- (110)-oriented Ti$_2$WAl surface in Fm$\bar{3}$m, cubic, 11.1 Å slab: HSE12 (remark: doubtful: it includes the strain energy of another functional's geometry) surface energy 2.5 J m-2
- PdAu$_4$In in C2/m, monoclinic, neutral vacant Pd site, 36 atoms/cell: DFT-r2SCAN average nearest-neighbor outward relaxation at the defect site -0.041 Å, largest host-atom relaxation distance 0.082 Å
- Mo$_3$Ru$_2$Ni in P$\bar{6}$m2, hexagonal: DFT-r2SCAN density of states N(E) averaged over approximately E$_F$ ± 0.4 eV 0.855 states/eV per atom
- (11$\bar{2}$0)-oriented Sc$_2$AsSe surface in R$\bar{3}$m, rhombohedral, 3.8 Å slab: MACE-MPA-0 (machine-learned potential) surface energy 0.9 J m-2
- Sc$_2$Zr$_2$N$_3$, (001) surface slab, slab thickness of about 11 Å, indexed in the ordered cell, Zr atoms nearest the surface replaced with Hf: DFT-PBEsol density of states N(E) averaged over approximately E$_F$ ± 0.2 eV 0.526 states/eV per atom
- (10$\bar{1}$1)-oriented Ir$_2$Cu$_3$ surface in R$\bar{3}$m, rhombohedral, 9.2 Å slab: MACE-MPA-0 (machine-learned potential) surface energy 2.0 J m-2
- (010)-oriented GaAl$_2$As$_2$Sb surface in Imm2, orthorhombic, 6.2 Å slab: DFT (LDA) (remark: doubtful: it includes the strain energy of another functional's geometry) surface energy 0.9 J m-2
- MgZr$_4$InC$_2$ in P$\bar{6}$m2, hexagonal, Sn at the In position, 1 in every 4 substituted: DFT (LDA) (remark: doubtful: it includes the strain energy of another functional's geometry) substitution energy -0.5 eV
- Ni$_3$Si (trinickel silicide) in Pm$\bar{3}$m, cubic, Mo at the Si position, 1 in every 8 substituted: DFT-PBEsol density of states N(E) averaged over approximately E$_F$ ± 0.4 eV 0.589 states/eV per atom
- Pt$_3$Ge in I4/mcm, tetragonal: DFT-r2SCAN density of states N(E) averaged over approximately E$_F$ ± 0.4 eV 0.349 states/eV per atom
- Ir$_3$Ni in P4/mmm, tetragonal: DFT-PBEsol density of states N(E) averaged over approximately E$_F$ ± 0.4 eV 1.149 states/eV per atom
- Ca2CoNi3As4 in P-4m2, neutral Co-on-As antisite (site 1 of 3), 30-atom cell: DFT-PBEsol density of states N(E) averaged over approximately E$_F$ ± 0.4 eV 0.660 states/eV per atom, DOS spin polarization near E$_F$ -18.80 %, total spin magnetic moment of the cell 5.859 Bohr magnetons, largest on-site spin moment 1.458 Bohr magnetons
- Sn$_3$Cl$_8$ in P2$_1$/c, monoclinic: rVV10 (remark: doubtful) conduction-band effective mass 3.08 mₑ
- (111)-oriented Y$_2$Ni$_6$B surface in Fm$\bar{3}$m, cubic, 8.9 Å slab: WC density of states N(E) averaged over approximately E$_F$ ± 0.2 eV 0.557 states/eV per atom
- Ta$_2$Sn$_2$S$_7$Se in P3m1, trigonal, neutral S antisite on the Sn site (site 2 of 2), supercell size: 48 atoms, reference: pure elements: r²SCAN+D3(BJ) defect formation energy 3.0 eV
- SiS2 in Pna21, (110) surface, 13.9 Å film: DFT-HSE06 computed band-gap energy 2.1 eV
- (010)-oriented Mg$_3$S$_2$Se surface in Cc, monoclinic, 18.3 Å slab: HISS CBM depth below vacuum 2.9 eV
- hexagonal zinc metatitanate, Cd at the Zn position, 25% Cd doping: PBEsol+U computed largest E$_g$ near the Fermi energy 3.313 eV, computed HOMO-LUMO energy gap ΔE$_{HL}$ 3.313 eV; vs observed: undoped ZnTiO3 (R-3): band gap 3.06 eV
- MnTa$_2$F$_{12}$ in P$\bar{1}$, triclinic, 2D slab, 2 monolayers: SOGGA ionization potential (IP) 6.8 eV
- double perovskite Ba₂CdWO₆ in Fm3̄m, Li substituting for Cd, 1 in 4: DFT-r2SCAN largest on-site spin moment 0.048 Bohr magnetons
- Mg$_2$GaAl$_2$InO$_8$ in Cm, monoclinic: DFT-r2SCAN cell volume per atom 10 Å3/atom
- TaV3Pt4 in Fmm2: DFT-r2SCAN average distance between Ta and its 12 nearest neighbours 2.759 Å
- zinc blende gallium monoarsenide, Na at the Ga position, 1 in every 16 substituted: DFT-HSE06 (remark: doubtful) total spin magnetic moment of the cell 0.250 Bohr magnetons, largest on-site spin moment 0.020 Bohr magnetons
- Y$_2$O$_3$ (yttrium sesquioxide) in C2/m, monoclinic: DFT-PBEsol hole effective mass (harmonic mean over directions) 0.876 mₑ, Hill shear modulus 51.34 GPa, Hill-averaged Young's modulus 138.3 GPa, polycrystalline Poisson's ratio ν (Hill average) 0.347, longitudinal wave velocity of the polycrystalline aggregate 6.230 km s⁻¹, isotropic aggregate V$_S$ 3.012 km s⁻¹; vs observed: Y2O3 (Ia-3): shear modulus 67 GPa, Young's modulus 175 GPa (298 K), Poisson's ratio 0.3 (polycrystal, 99.99% dense, ultrasonic pulse-echo), longitudinal speed of sound 6.931 km/s (polycrystal, 99.7% dense, ultrasonic), transverse speed of sound 3.712 km/s (polycrystal, 99.7% dense, ultrasonic)